Calculated properties

1. trigonal CaLa$_2$Zr [P$\bar{3}$m1]: PET-OMAD-S (machine-learned potential) cell volume per atom 32.1 A^3/atom
2. monoclinic InGa$_3$O$_6$ [Cm]: HSE06@PBE calculated E$_g$ 3.29 eV [experiment: In0.5Ga1.5O3 (alloy, monoclinic beta-Ga2O3 type (dominant), C2/m): band gap = 4.55 eV (film)]
3. Na4SeSO8 [F222], -3.6% uniaxial strain along [100]: r²SCAN energy difference ΔE with respect to the unstrained lattice 3.943 meV per atom, applied uniaxial stress (σ > 0 for tension) -2.672 GPa
4. TaW2MoSe8 [Pmm2]: rSCAN (remark: doubtful: it includes the strain energy of another functional's geometry) E$_f$ -0.72 eV/atom
5. tetragonal Zr$_2$Ag [I4/mmm]: CHGNet 0.3.0 (machine-learned potential) (remark: doubtful: it relaxed to a cell whose proportions differ from the given one's by over 8%) cell volume per atom 21.2 A^3/atom [experiment: volume = 21.08 Å³/atom (diffraction)]
6. Pb2SSe [Imma]: MACE-MPA-0 (machine-learned potential) Voigt–Reuss–Hill shear modulus 22.74 GPa, Hill-averaged Young's modulus 58.64 GPa, maximum zone-centre phonon frequency ω$_{max}$ of the modelled cell 191.1 cm⁻¹, total-energy difference E − E(ordered R$\bar{3}$m) 2.649 meV per atom
7. trigonal MgHgSe$_2$ [P3m1], -1.5% uniaxial strain along [1-100]: GGA-PBEsol wavenumber of the lowest-lying optical phonon at the Brillouin zone centre (negative if imaginary) 30.65 cm⁻¹
8. LuSBr [Pmmn]: GGA-PBE calculated lowest direct band-gap energy E$_{dir}$ 2.761 eV
9. zinc-blende mercury selenide, +1.5% biaxial strain in the (001) plane, other dimensions held: GGA-PBEsol wavenumber of the lowest-lying optical phonon at the Brillouin zone centre (negative if imaginary) 115.1 cm⁻¹
10. Cd4SSeTe2 [Pm]: Stillinger-Weber (force field) compression modulus 48 GPa
11. tetragonal Cu$_2$ZnSnO$_4$ [P4mm], at 3 GPa: PBE+D3(BJ) mean density of states in a window of roughly ±0.2 eV centred on E$_F$ 0.304 states/eV per atom
12. orthorhombic VNbC$_2$ [Imma]: GGA-PBE (remark: doubtful: it includes the strain energy of another functional's geometry) total-energy difference E − E(ordered R$\bar{3}$m) 17.76 meV per atom
13. tetragonal Ba$_2$ScNbO$_6$ [P4/mmm], +2% uniaxial strain along [110]: HSE06 calculated E$_g$ 1.66 eV
14. tetragonal TiV$_4$Si$_3$ [I4/mcm], +1.2% biaxial strain in the (001) plane: r²SCAN (remark: doubtful: the average over energy may be far from the value at the Fermi level itself, and can even change the other way) mean density of states in a window of roughly ±0.4 eV centred on E$_F$ 0.751 states/eV per atom
15. monoclinic HfTi$_3$S$_8$ [Cm]: PBE+U orientationally averaged effective hole mass (harmonic average) 0.927 m₀
16. rhombohedral Zn$_2$SeTe [R3m]: r2SCAN0+SOC calculated E$_g$ 2.07 eV [experiment: ZnSe0.5Te0.5 (alloy, F-43m): band gap = 2.12 eV]
17. cubic MoRuSi [F$\bar{4}$3m]: WC (remark: doubtful) mean density of states in a window of roughly ±0.2 eV centred on E$_F$ 0.129 states/eV per atom
18. orthorhombic GeSiCSn [Pmm2], at 16 GPa: LDA mean density of states in a window of roughly ±0.2 eV centred on E$_F$ 0.233 states/eV per atom, mean Fermi velocity ⟨v$_F$⟩ 8.882 10⁵ m/s
19. monoclinic Ca$_2$VPtO$_6$ [C2/m]: GGA-PBEsol net spin moment 0.10 μB per atom
20. orthorhombic BaCaZr$_2$O$_6$ [Pmm2]: SevenNet-l3i5 (machine-learned potential) compression modulus 125 GPa
21. Cd3Al2O6 [R3m]: MACE-MPA-0 (machine-learned potential) compression modulus 126 GPa
22. hexagonal MoReS$_2$Te$_2$ [P$\bar{6}$m2]: PBE+D3(BJ) unit cell dimension a 3.375 Å, c-axis length 12.64 Å, D$_{calc}$ 8.009 g cm⁻³, mean distance to the closest neighbouring atom 2.553 Å, smallest first-neighbour distance of sulfur 2.408 Å, maximum first-shell bond length around sulfur 2.408 Å
23. wurtzite aluminum arsenide [P6$_3$mc]: LDA (remark: doubtful: it includes the strain energy of another functional's geometry) energy difference ΔE with respect to the zincblende phase 5.01 meV per atom
24. orthorhombic Fe$_4$SnGe$_7$ [Amm2], +2% biaxial strain in the (100) plane: GGA-PBEsol cell volume per atom 14.8 A^3/atom
25. TiCoSi [Pnma]: GGA-PBE unit cell dimension a 6.120 Å, b-axis lattice constant 3.712 Å, c-axis length 6.903 Å, D$_{calc}$ 5.713 g cm⁻³, mean distance to the closest neighbouring atom 2.397 Å, smallest first-neighbour distance of silicon 2.287 Å [experiment: a = 6.1 Å (powder, Guinier X-ray diffraction, on the paper's own axes)]
26. Pb4Zn2SeTe5 [Pm], +1% uniaxial strain along [100]: LDA calculated lowest direct band-gap energy E$_{dir}$ 0.887 eV
27. tetragonal Ti$_2$Mo$_2$CN [I$\bar{4}$m2], at 6 GPa: r²SCAN dilatation ΔV/V -3.137 %
28. orthorhombic Mn$_2$SO$_4$ [Pnma]: PBE+U unit cell dimension a 6.747 Å, b-axis lattice constant 6.995 Å, c-axis length 8.586 Å
29. tetragonal hafnium oxide, -1% biaxial strain in the (110) plane: WC cell volume per atom 10.7 A^3/atom [experiment: unstrained HfO2 (P21/c): volume = 11.53 Å³/atom (diffraction)]
30. cubic perovskite strontium ferrate(IV) [Pm$\bar{3}$m], spins alternating (111) planes: GGA-PBEsol cell volume per atom 11.1 A^3/atom
31. monoclinic MgZn$_5$O$_6$ [Cm], -1% uniaxial strain along [100]: HSE06@PBE calculated lowest direct band-gap energy E$_{dir}$ 2.949 eV
32. nevskite (bismuth monoselenide): LDA cell volume per atom 28.3 A^3/atom [experiment: BiSe (Fm-3m): volume = 26.87 Å³/atom (diffraction)]